## Sc2HfZnN in P4/mmm
PBEsol+SOC results
calculated band-gap energy: 0.00 eV

## Ti3Ta2NbMn3Ru3 in Cmm2
AM05 results
remark: doubtful: it includes the strain energy of another functional's geometry
energy of mixing ΔE_mix (reference states: TiNbMnRu and TiTaMnRu, both in space group P4mm): 0.547 meV per atom

## MgMnNi4Au2N2 in I4/mmm, -3% biaxial strain in the (100) plane
r2SCAN results
remark: not the ground state; without LO-TO splitting
highest Γ-point phonon frequency: 726 1/cm

## Mn2CoIn in #216, -0.5% biaxial strain in the (111) plane
r2SCAN results
remark: not the ground state
N(E) within ~0.2 eV of EF: 0.759 states/eV per atom
mean carrier speed at the Fermi energy: 3.202 10⁵ m/s
spin polarisation in the vicinity of the Fermi level: -48.12 %
maximum spin magnetic moment on a single atom: 3.794 μ_B
elastic strain energy: 0.426 meV per atom
average in-plane stress (σxx + σyy)/2 (tensile > 0): -1.083 GPa

## Li2CdPbO4 in #121
SevenNet-0 (machine-learned potential) results
remark: doubtful: it relaxed to a cell whose proportions differ from the given one's by over 8%
minimum optical phonon frequency ω_min at the Γ point (imaginary modes negative): 78.99 1/cm

## NbNi4 in #87
PBEsol results
remark: without LO-TO splitting
highest Γ-point phonon frequency: 247 1/cm

## MnCoPtNi in #2
HSE06 results
calculated band-gap energy: 0.00 eV

## Mg3HgTe4 in P-43m, -1.5% uniaxial strain along [001]
r2SCAN results
remark: without LO-TO splitting
highest Γ-point phonon frequency: 268 1/cm

## Nb3Ga2 in #127
r2SCAN results
atomic volume: 16.7 Å^3/atom
experimental value: volume 16.77 Å³/atom (diffraction)

## In3GaP3As in Pm
r2SCAN results
atomic volume: 24.9 Å^3/atom

## SrMgZn2F8 in #65, +0.8% biaxial strain in the (001) plane
PBEsol results
atomic volume: 13.2 Å^3/atom

## Ti6O in #162, +2% biaxial strain in the (11-20) plane
SevenNet-l3i5 (machine-learned potential) results
remark: without LO-TO splitting
highest Γ-point phonon frequency: 427 1/cm

## Ba2SrSb2 in P-3m1
vdW-DF-cx results
minimum optical phonon frequency ω_min at the Γ point (imaginary modes negative): 59.57 1/cm

## Mg6HgSe3Te4 in #160
r2SCAN results
remark: without LO-TO splitting
highest Γ-point phonon frequency: 314 1/cm

## FeP in Cmcm
r2SCAN+SOC results
N(E) within ~0.2 eV of EF: 0.577 states/eV per atom
mean carrier speed at the Fermi energy: 3.565 10⁵ m/s

## CdIn2HfO6 in #146
HSE06 results
calculated Eg (direct): 3.692 eV
hole conductivity effective mass (directional harmonic mean): 1.464 m0

## NiAlP in F-43m
PBEsol results
B0: 148 GPa

## Sn2MnTe4 in #12
rVV10 results
remark: doubtful: it includes the strain energy of another functional's geometry
formation energy per atom: -0.13 eV/atom

## lithium metaniobate in #2
r2SCAN+D3(BJ) results
total (electronic + ionic) dielectric constant: 15.9
experimental value: LiNbO3 (R3c): static permittivity 28 (single crystal, 298 K, component along modulating field)

## Ti3TaNb2W3Al3 in #35
r2SCAN results
atomic volume: 16.5 Å^3/atom

## VSnS2Se2 in #164
rVV10 results
minimum optical phonon frequency ω_min at the Γ point (imaginary modes negative): 28.41 1/cm

## gallium monoselenide in #194
HSE06+D3(BJ) results
remark: doubtful: it includes the strain energy of another functional's geometry
formation energy per atom: -0.31 eV/atom
experimental value: GaSe (P-6m2): formation enthalpy -159 kJ/mol (298 K)

## BaZnTe2O7 in #40, -3% biaxial strain in the (001) plane
r2SCAN+D3(BJ)+SOC results
elastic strain energy: 17.44 meV per atom
average in-plane stress (σxx + σyy)/2 (tensile > 0): -6.939 GPa

## CaMg3Bi2N6 in #1
HSE06 results
calculated band-gap energy: 1.64 eV